Compound	Space group	System	Theory	Remark	Result	measured
Ga4TeSe3	Pmn21, #31	Br at the Te position, on 1 of 4 sublattice sites	HSE06+D3(BJ)	doubtful: it includes the strain energy of another functional's geometry	substitution energy E_sub 0.54 eV	-
TiNb intermetallic	P4/mmm, #123	(110) surface plane, 12.1 Å slab	PET-OMAD-S (machine-learned potential)	-	surface formation energy 1.83 J/m^2	-
CaCu2S2 (calcium copper sulfide)	P-3m1, #164	(11-20) surface plane, 3.8 Å slab	r2SCAN+D4	-	CBM depth below vacuum 2.33 eV	-
Pu2SbP	P4/mmm, #123	-	PBEsol	-	net spin moment 2.49 Bohr magnetons per atom	-
CdZnMg2TeSe3	Cm, #8	-	PBEsol0	-	computed band-gap energy 2.49 eV	-
germanium oxide	Cc, #9	(010) surface plane, 4.5 Å slab	HSE06	-	computed lowest direct band-gap energy E_dir 5.552 eV	bulk GeO2 (rutile, P42/mnm): band gap = 4.68 eV (10 K, optical absorption)
copper zinc tin sulfide	I-4, #82	Hf at the Zn position, on 1 of 5 sublattice sites	DSH	-	computed energy of the lowest unoccupied state relative to the highest occupied state 0.099 eV	-
CoIn6 intermetallic	P4/mmm, #123	neutral In vacancy (site 3 of 3), 28-site supercell	r2SCAN	-	mean outward NN displacement Δr around the defect -0.195 angstrom; maximum atomic displacement in the host lattice 1.437 angstrom	-
hexagonal Ga2S3	P61	Te substituting for S (site 3 of 3), 1 in 18	HSE06	-	computed largest energy gap near the Fermi level 2.215 eV; computed energy of the lowest unoccupied state relative to the highest occupied state 2.215 eV	undoped Ga2S3 (monoclinic, Cc): band gap = 3.05 eV (single crystal, 300 K, thermoreflectance)
AlGa5As3Sb3	Pm, #6	neutral antisite Al on the Ga sublattice (site 5 of 5), pure-element reservoirs, 24-atom supercell	r2SCAN	doubtful	defect formation enthalpy ΔHf -0.19 eV	-
Mg2Sc2Ir4B (magnesium scandium iridium boride)	I4/mmm, #139	(101) surface plane, 14.0 Å slab	optB88-vdW	doubtful: it includes the strain energy of another functional's geometry	surface formation energy 1.55 J/m^2	-
YPd3Au4 intermetallic	I4/mmm, #139	-	MACE-MPA-0 (machine-learned potential)	-	volume 17.9 Å^3/atom	-